Simulation summary

With r2SCAN+rVV10, we obtain for AuTe2Br in No. 63 an atomic volume of 28 Å³/atom. With DFT-PBE, we obtain for WS2 in No. 28 an atomic volume of 23 Å³/atom. Measurements on WS2 (R3m) find a volume of 17.74 Å³/atom (diffraction). Calculations on MoAs2P6 in C2/m with DFT (r2SCAN) yield an atomic volume of 19 Å³/atom. Calculations on La3ThPSe5 in No. 11 with r2SCAN+rVV10 yield an atomic volume of 27 Å³/atom.